DFT results

PET-OMAD-S+D3(BJ) (machine-learned potential) gives LaNbO4 in I41/a a V/N of 13.9 Å³ per atom. In the lab, LaNbO4 (C2/c) shows a volume of 13.85 Å³/atom (diffraction).
DFT-r2SCAN gives ordered Cd0.5Zn0.5Te in P3m1 a V/N of 31.8 Å³ per atom.